Simulation summary

| Crystal | Space group | System | Theory | Remark | Result | experiment |
|---|---|---|---|---|---|---|
| cubic elpasolite MnKCs2F6 | - | - | optB86b-vdW | - | volume 18.4 Å³/atom | - |
| tetragonal InAgS2 | - | - | B3LYP | - | unit-cell parameter a 6.029 angstrom; c 11.501 angstrom | a = 5.88, c = 11.2 Å (chalcopyrite) |
| CrB-type NiB | - | - | rVV10 | - | heat of formation -0.17 eV atom⁻¹ | formation enthalpy = -46.4 kJ/mol (orthorhombic, 298 K) |
| wulfenite (MoPbO4) | - | - | r²SCAN+rVV10 | - | rigidity modulus μ of the isotropic aggregate 27.9 GPa; isotropic Young's modulus 74.9 GPa; polycrystalline Poisson's ratio ν 0.344; single-crystal elastic constant C11 120 GPa; single-crystal elastic constant C12 76.6 GPa; single-crystal elastic constant C13 57.9 GPa | shear modulus = 25.05 GPa (298 K, Hill average from single-crystal elastic constants, ultrasonic pulse), Young's modulus = 66 GPa, Poisson's ratio = 0.348 (298 K, Hill average from single-crystal elastic constants, ultrasonic pulse), C11 = 107.2 GPa (single crystal), C12 = 63.2 GPa (single crystal, 293 K), C13 = 52.8 GPa (single crystal) |
| orthorhombic InLiS2 | - | - | r²SCAN0 | - | heat of formation -1.21 eV atom⁻¹ | - |
| YbNaP2S6 | P-1 | - | r²SCAN+rVV10 | - | unit-cell parameter a 6.846 angstrom; lattice parameter b 7.052 angstrom; c 9.088 angstrom; α 87.44 degrees; angle β between lattice vectors a and c 87.72 degrees; angle between the a and b axes 88.54 degrees | - |
| VCo3 | P63/mmc | - | revPBE+D3 | - | unit-cell parameter a 4.903 angstrom; c 11.955 angstrom | a = 5.032, c = 12.27 Å (diffraction) |
| CrB-type PtHf | - | - | r²SCAN | - | unit-cell parameter a 3.377 angstrom; lattice parameter b 10.305 angstrom; c 4.267 angstrom | - |
| ZrSiO4 | I41/amd | - | r²SCAN0 | - | single-crystal elastic constant C33 514 GPa; single-crystal elastic constant C44 117 GPa; single-crystal elastic constant C66 51.0 GPa | C33 = 490 GPa (ultrasonic pulse superposition and phase comparison), C44 = 113.6 GPa (ultrasonic pulse superposition and phase comparison), C66 = 48.5 GPa (zircon, single crystal, set iii of three) |
| WCl4 | C2/m | - | r²SCANh | - | heat of formation -1.03 eV atom⁻¹ | formation enthalpy = -443.1 kJ/mol (298 K) |
| Sn3MgCs2Se8 | P212121 | - | LAK | - | calculated band gap Eg 1.84 eV | band gap = 1.92 eV (orthorhombic) |
| rhombohedral LaAlO3 | R-3c | - | vdW-DF2 | - | single-crystal elastic constant C33 366 GPa; single-crystal elastic constant C44 101 GPa; single-crystal elastic constant C66 99.9 GPa | C33 = 411 GPa (Brillouin scattering and ultrasound), C44 = 121 GPa (Brillouin scattering and ultrasound), C66 = 93 GPa (Brillouin scattering and ultrasound) |
| mullite-type Ga4Bi2O9 | - | - | vdW-DF2 | - | volume 14.3 Å³/atom | volume = 12.95 Å³/atom (300 K, diffraction) |
| tetragonal Mo5Si3 | - | - | BLYP | - | volume 15.0 Å³/atom | volume = 14.17 Å³/atom (diffraction) |
| hcp Y | P63/mmc | - | PBE | - | volume 32.9 Å³/atom | volume = 33.79 Å³/atom (diffraction) |
| marcasite-type FeSe2 | Pnnm | - | vdW-DF2 | - | spin contribution to the Fe magnetic moment 0.00 Bohr magnetons | - |
| Li2GeO3 | Cmc21 | - | optB88-vdW | - | heat of formation -2.16 eV atom⁻¹ | - |
| TaTlS3 | Pnma | - | PBE | - | volume 24.5 Å³/atom | volume = 22.97 Å³/atom (diffraction) |
| marcasite-type OsP2 | - | r2SCAN-optimized structure | evGW0 | - | calculated band gap Eg 1.20 eV | optical gap = 1.2 eV (ceramic, 298 K, approximate, sintered sample, diffuse reflectance) |
| AlB2-type ScB2 | P6/mmm | - | MACE-MPA-0 (a learned potential that was trained on PBE), at its own relaxed structure and not DFT's | - | volume 10.0 Å³/atom | volume = 10.08 Å³/atom (diffraction) |
| ZrIr | Pm-3m | - | HSEsol | - | heat of formation -0.87 eV atom⁻¹ | - |
| Rb2Zn3Se4O12 | P21/c | - | revPBE+D3 | - | heat of formation -1.16 eV atom⁻¹ | - |
| diopside (MgCaSi2O6) | - | - | PBE0 | - | single-crystal elastic constant C33 276 GPa; single-crystal elastic constant C44 80.2 GPa; single-crystal elastic constant C66 69.9 GPa | - |
| trigonal ZrLi2F6 | - | - | PBE0 | the highest of several in any direction | LO phonon frequency at Γ 628 cm⁻¹ | - |